formula; symmetry; case; method; remark; result; experiment
C₂Cr₃; R3̄c, #167; -; r²SCAN; -; "rigidity modulus 119 GPa; modulus of elasticity 296 GPa; Poisson ratio 0.25; ρ 6.11 g/cm³; bulk modulus under hydrostatic loading 195 GPa; universal anisotropy factor AU 0.09"; "C2Cr3 (Pnma): shear modulus = 182 GPa (polycrystal, ultrasonic interferometry), Poisson's ratio = 0.28, bulk modulus = 319 GPa (polycrystal, ultrasonic interferometry); C2Cr3 (orthorhombic, Pnma): Young's modulus = 373 GPa (ceramic), density = 6.7 g/cm³ (X-ray density)"
Al₂Fe₂IrRhTi₂; P4̄m2, #115; -; r²SCAN; -; "average QTAIM atomic volume of Ti 8.7 Å³; average QTAIM atomic volume of Fe 14.7 Å³; average QTAIM atomic volume of Rh 22.0 Å³; average QTAIM atomic volume of Ir 24.8 Å³; average QTAIM atomic volume of Al 5.5 Å³"; -
Bi₂Cl₇Cs; Cmmm, #65; -; r2SCAN+rVV10; -; "average QTAIM atomic volume of Cs 39.3 Å³; average QTAIM atomic volume of Bi 19.4 Å³; average QTAIM atomic volume of Cl 31.9 Å³"; -
Pt₈Rh₂Sb; C2/m, #12; recoil-free γ-ray resonance absorption by antimony-121; r²SCAN; -; "δIS (Sb, rel. to InSb) 2.08 mm/s; Mössbauer quadrupole coupling of antimony 0.85 mm/s; EFG Vzz (Sb) -1.94 ×10²¹ V/m²; quadrupole asymmetry parameter for antimony 0.22"; -
AuGaSr₂; P2₁/m, #11; -; r²SCAN; -; E_f -0.61 eV per atom; -
La2CuAlS5; Cmc21; -; r²SCAN; -; bulk elastic modulus 72 GPa; -
Ba₃O₉TaTi₂; P3̄m1, #164; -; r2SCAN+U; -; "Ta quadrupolar coupling constant CQ (absolute value) 25.6 MHz; position of the highest-frequency peak in the tantalum NQR spectrum 5.48 MHz"; -
BaPt₂Sb₂; C2/m, #12; -; r²SCAN; -; Fermi-level DOS including spin-orbit effects 0.49 per eV per atom; -
Cs3LiP2O7; C2221; -; r²SCAN; -; CBM effective mass 0.47 m_e; -
CsYMnCl6; P312; -; r2SCAN+U+rVV10; -; normalized first moment of the occupied Cl 3p projected density of states about the VBM -2.00 eV; -
Li5MnN4; Pmmn; -; r²SCAN; -; "distance to the convex hull 19 meV per atom; cohesive energy (E_coh) 3.62 eV per atom; ρ 2.47 g/cm³"; -
MnSi₂Ti₂; Immm, #71; -; r²SCAN; -; mean combined spin moment of each Mn atom and the polarization it induces 2.68 Bohr magnetons; -
GaLa₂O₆Sc; P2₁/c, #14; -; r2SCAN shifted to the HSE06 gap; -; "static refractive index n(0) 2.05; optical dielectric constant 4.18; refractive index at a wavelength of 589 nm 2.08; birefringence Δn at long wavelengths 0.029; Δn at 589 nm 0.030; Abbe number 44"; -
IrLaO₄; P2₁/c, #14; -; r²SCAN; -; "Fermi-level DOS projected onto La 5d orbitals (per eV per La atom) 0.032; Fermi-level DOS projected onto La 4f orbitals (per eV per La atom) 0.016; Fermi-level DOS projected onto Ir 5d orbitals (per eV per Ir atom) 0.82; Fermi-level DOS projected onto O 2p orbitals (per eV per O atom) 0.15"; -
Ge₃Pt₂; P2₁/m, #11; -; r²SCAN; -; "interband part of Im ε(ω) at a photon energy of 0.5 eV 48; interband part of Im ε(ω) at a photon energy of 0.75 eV 38; interband part of Im ε(ω) at a photon energy of 1 eV 39; interband part of Im ε(ω) at a photon energy of 1.25 eV 31; interband part of Im ε(ω) at a photon energy of 1.5 eV 28; interband part of Im ε(ω) at a photon energy of 2 eV 20"; -
CaGa₄; C2/m, #12; -; r²SCAN; -; computed bandgap energy 0.00 eV; -
MgZnGeO4; P4122; -; r²SCAN; -; "n(O 2p) per atom summed over filled states 5.2; normalized first moment of the occupied O 2p projected density of states about the VBM -2.74 eV"; -
AuPt₂Ti; Pmmn, #59; -; r²SCAN; -; average volume per atom 15.6 Å³ per atom; -
C₁₄H₁₂N₄O₃; P1̄, #2; -; r2SCAN+rVV10; -; "C11 33.9 GPa; C12 6.7 GPa; C13 8.1 GPa; C22 18.0 GPa; C23 13.0 GPa; C33 30.3 GPa"; -
FeHf₄Rh₃; P4/mmm, #123; -; r²SCAN; -; magnetization M 0.00 μB per atom; -
CaF₄Pd; P2₁/c, #14; -; HSE; -; computed minimum direct band gap 3.92 eV; -
AuCa₂CoN; P4/mmm, #123; -; r²SCAN; -; Co spin moment magnitude (with SOC) 1.23 Bohr magnetons; -
FrTmHgSe3; Cmcm; -; HSE; 4f levels left out; computed bandgap energy 2.25 eV; -
Cu₃Ga₄MgY₂; P4̄m2, #115; -; r²SCAN; -; "reflectivity at 450 nm 46 %; reflectivity at 550 nm 54 %; reflectivity at 633 nm 53 %; reflectivity at 650 nm 53 %"; -